Computed values

## ZnO (F-43m)
QSGW with the vertex results
fundamental gap from vertex-corrected quasiparticle self-consistent GW: 3.75 eV
minimum direct band gap from QSGW with vertex corrections: 3.75 eV
experiment: band gap 3.27 eV (zinc blende)

## WAlB MAB phase
r2SCAN+rVV10 results
volume per atom: 11.5 Å³/atom

## NC–Si–Si–NH2 dimers at −2% strain
VASP (PBE, half hole) results
Si 2p binding energy shift of the right atom: 0.69 eV

## MoS2 with 25% WS2, doped with 10^20.6 cm⁻³ Ta, grown at 1100 °C with anion share 0.6 and 10^−4 bar of hydrogen, annealed at 675 °C
Our DFT code (r2SCAN) results
remark: hydrogen from H2 or its compound with the anion, whichever gives it the lower chemical potential; in holes, at the solubility limit
log10 of the maximum achievable doping in cm⁻³: 20.86

## alpha-Ga2O3
r2SCAN+rVV10 results
volume per atom: 9.6 Å³/atom
experiment: Ga2O3 (C2/m): volume 10.44 Å³/atom (273 K, diffraction)

## LiOsP(0 0 1) slab (P4/nmm)
r2SCAN+rVV10 results
surface energy per unit area: 0.51 J/m²

## FeCoGa2 (I4/mmm)
r2SCAN results
formation energy: -0.09 eV/atom

## Ta3SnB(0 1 0) slab (Cmcm)
r2SCAN+rVV10 results
electron work function: 4.31 eV